DFT results

## Cu3Au-type MnPt$_{3}$
r2SCAN meta-GGA results
density of states within about 0.4 eV of the Fermi level: 0.684 states/eV per atom
spin polarisation near the Fermi level: 16.21 %
largest spin moment on one atom: 4.044 μB
experiment: ordered moment 3.6 μB (for Mn, 77 K, neutron diffraction with magnetization)

## tetragonal ordered Sr$_{0.5}$Ca$_{0.5}$Bi$_{3}$ (P4/mmm)
r2SCAN+SOC results
density of states within about 0.4 eV of the Fermi level: 0.540 states/eV per atom

## tetragonal Ca$_{2}$MgZnBi$_{4}$ (I$\bar{4}$m2)
WC results
remark: doubtful
density of states within about 0.4 eV of the Fermi level: 0.182 states/eV per atom

## tetragonal Sr$_{2}$Rh$_{3}$PdGe$_{4}$ (P$\bar{4}$m2), neutral antisite Rh on the Ge sublattice ($\mathrm{Rh_{Ge}}$) (site 3 of 3), supercell size: 30 atoms
BEEF-vdW results
density of states within about 0.4 eV of the Fermi level: 0.609 states/eV per atom

## cubic MnNi$_{2}$Zn (Fm$\bar{3}$m), neutral antisite Ni on the Mn sublattice ($\mathrm{Ni_{Mn}}$), supercell size: 32 atoms
r2SCAN+rVV10 results
density of states within about 0.4 eV of the Fermi level: 0.396 states/eV per atom
spin polarisation near the Fermi level: -17.46 %
net spin moment of the cell: 36.37 μB
largest spin moment on one atom: 3.727 μB

## AlB2-type TaB2 (P6/mmm), Al substituting for Ta, 25% Al
AM05 results
density of states within about 0.4 eV of the Fermi level: 0.277 states/eV per atom

## rhombohedral Ti$_{4}$C$_{3}$O (R$\bar{3}$m)
r2SCAN meta-GGA results
density of states within about 0.4 eV of the Fermi level: 0.396 states/eV per atom

## hexagonal Ti$_{3}$GeN$_{2}$ (P6$_{3}$/mmc), neutral Ti vacancy ($\mathrm{V_{Ti}}$) (6-fold site), supercell size: 48 atoms
DFT (PBEsol) results
density of states within about 0.4 eV of the Fermi level: 0.466 states/eV per atom

## orthorhombic ordered SrMg$_{0.25}$Zn$_{0.75}$ (Pmm2), Hf dopant on a Sr site ($\mathrm{Hf_{Sr}}$) (next to 2 Mg and 5 Zn), site fraction 1/16
HSE06 hybrid DFT results
density of states within about 0.4 eV of the Fermi level: 0.720 states/eV per atom

## tetragonal Mo$_{4}$Cr$_{5}$ (I4/mmm), neutral Cr vacancy ($\mathrm{V_{Cr}}$) (8-fold site), supercell size: 27 atoms
DFT-LDA results
density of states within about 0.4 eV of the Fermi level: 0.800 states/eV per atom

## hexagonal SrAu$_{6}$Ga$_{4}$ (P$\bar{6}$m2)
DFT-LDA results
density of states within about 0.4 eV of the Fermi level: 0.332 states/eV per atom

## orthorhombic SmAgPb (Cmc2$_{1}$)
DFT (PBEsol) results
density of states within about 0.4 eV of the Fermi level: 2.871 states/eV per atom
spin polarisation near the Fermi level: 81.23 %
largest spin moment on one atom: 5.439 μB

## ZnGa2S4 (Cm)
rev-vdW-DF2 results
density of states within about 0.4 eV of the Fermi level: 0.102 states/eV per atom

## Pt5CuP (P4/mmm)
DFT-LDA results
density of states within about 0.4 eV of the Fermi level: 0.743 states/eV per atom

## monoclinic Hf$_{5}$FeSb$_{2}$ (C2/c), Zn dopant on a Fe site ($\mathrm{Zn_{Fe}}$), site fraction 1/4
r2SCAN meta-GGA results
density of states within about 0.4 eV of the Fermi level: 0.820 states/eV per atom

## hexagonal Ba$_{2}$Ga$_{3}$Si (P$\bar{6}$m2), neutral Ga vacancy ($\mathrm{V_{Ga}}$) (site 1 of 3), supercell size: 24 atoms
DFT (PBEsol) results
density of states within about 0.4 eV of the Fermi level: 0.581 states/eV per atom